DFT results

* CeRhSb [Pnma]: r²SCAN volume 23 Å³ per atom; vs measured: volume = 22.42 Å³/atom (293 K, diffraction)
* AuHgRb2I6 [#12]: r²SCAN+rVV10 volume 41 Å³ per atom
* AgPdTiHf [#99]: r²SCAN volume 17 Å³ per atom
* Al2Rh2NiFeTi2 [#115]: r²SCAN volume 13 Å³ per atom
* FeTl3Na3Br8 [#12]: r²SCAN+U+rVV10 volume 31 Å³ per atom
* FeLiPO4 [#62]: r²SCAN+U volume 11 Å³ per atom; vs measured: volume = 10.41 Å³/atom (293 K, diffraction)
* YLa2Tl3Se6 [#12]: r²SCAN+rVV10 volume 31 Å³ per atom
* AgPuAsO [#129]: r²SCAN volume 18 Å³ per atom
* Y8PTe3Se3 [#166]: r²SCAN+rVV10 volume 27 Å³ per atom
* Sm3Sb5O12 [#217]: r²SCAN volume 16 Å³ per atom; vs measured: volume = 16.80 Å³/atom (diffraction)
* Ca5PdZn4 [P4/mmm]: r²SCAN volume 24 Å³ per atom
* TiPdTeO6 [#163]: r²SCAN volume 12 Å³ per atom
* Ca2RhPtGe4 [Amm2]: r²SCAN volume 19 Å³ per atom
* AlMg4La5 [#123]: r²SCAN volume 31 Å³ per atom
* Bi2ZnPt7P2 [#139]: r²SCAN volume 19 Å³ per atom
* Al6Zn2Sr [#123]: r²SCAN volume 18 Å³ per atom